DFT (PBEsol) run on tetragonal InPt6Sc (space group P4/mmm) finished: volume = 15.7 Å³ per atom
DFT (PBEsol) run on BaIn4Ge2Si (space group P4/mmm) finished: volume = 25.7 Å³ per atom
HSE06 hybrid DFT run on rhombohedral ScGdO2 (space group R-3m), at 12 GPa finished: volume = 15.9 Å³ per atom
AM05 run on tetragonal LaAsTe (space group P4/nmm) finished: volume = 27.3 Å³ per atom [observed: LaAsTe (Pnma): volume = 28.05 Å³/atom (153 K, diffraction)]
r2SCAN meta-GGA run on orthorhombic Pd2Co3La (space group Cmmm), -2% uniaxial strain parallel to [010] finished: volume = 16.3 Å³ per atom
OFR2 run on cubic GaLaMgCa (space group F-43m) finished: volume = 26.9 Å³ per atom
DFT-LDA run on trigonal PbGe8Si3 (space group P3m1), at 4 GPa finished: volume = 21.9 Å³ per atom
DFT (PBEsol) run on tetragonal Au5IrCr2 (space group I4/mmm) finished: volume = 15.8 Å³ per atom
DFT (PBEsol) run on monoclinic RhAlLi2O4 (space group P2/m) finished: volume = 8.7 Å³ per atom
DFT (PBEsol) run on orthorhombic TaCu3S2Te2 (space group Cmm2) finished: volume = 22.6 Å³ per atom
DFT (PBEsol) run on Li2O (space group Fm-3m), -3% biaxial strain in the (110) plane finished: volume = 7.7 Å³ per atom [observed: unstrained Li2O (Fm-3m): volume = 8.18 Å³/atom (diffraction)]
r²SCAN+rVV10 run on ScZn3InO6 (space group R3m), at 4 GPa finished: volume = 12.0 Å³ per atom
r2SCAN meta-GGA run on orthorhombic ordered Zn0.25Cd0.75Te (space group Amm2) finished: volume = 33.5 Å³ per atom
r2SCAN meta-GGA run on hexagonal PbCsCO3F (space group P-6m2) finished: volume = 18.1 Å³ per atom [observed: volume = 18.35 Å³/atom (293 K, diffraction)]
DFT-LDA run on WZ InAs, -1% uniaxial strain parallel to [11-20] finished: volume = 27.5 Å³ per atom [observed: unstrained InAs (F-43m): volume = 27.79 Å³/atom (diffraction)]
revTPSS run on hexagonal ordered Si0.5Ge0.5 (space group P6_3mc), -0.5% (10-10) biaxial strain finished: volume = 21.3 Å³ per atom
r2SCAN meta-GGA run on CuInBi (space group P63mc) finished: volume = 23.9 Å³ per atom
HSE06 hybrid DFT run on rhombohedral ordered Mg0.5Cd0.5S0.5Se0.5 (space group R3m), -1.5% (0001) biaxial strain finished: volume = 25.3 Å³ per atom
HSE06 hybrid DFT run on rhombohedral InScS2 (space group R3m) finished: volume = 22.8 Å³ per atom
HISS run on tetragonal ordered MgS0.4Te0.6 (space group I-4m2) finished: volume = 28.6 Å³ per atom
HSE06 hybrid DFT run on trigonal ordered In0.5Sc1.5NAs (space group P3m1) finished: volume = 20.5 Å³ per atom
mBEEF run on orthorhombic TiGeO4 (space group Cmmm) finished: volume = 9.9 Å³ per atom
r2SCAN meta-GGA run on trigonal GaAlAsBi (space group P3m1) finished: volume = 27.3 Å³ per atom
r²SCAN+D3(BJ) run on BBr3 (space group P63/m), at 1 GPa finished: volume = 27.7 Å³ per atom [observed: BBr3 (P63/m) at ambient pressure: volume = 30.65 Å³/atom (diffraction)]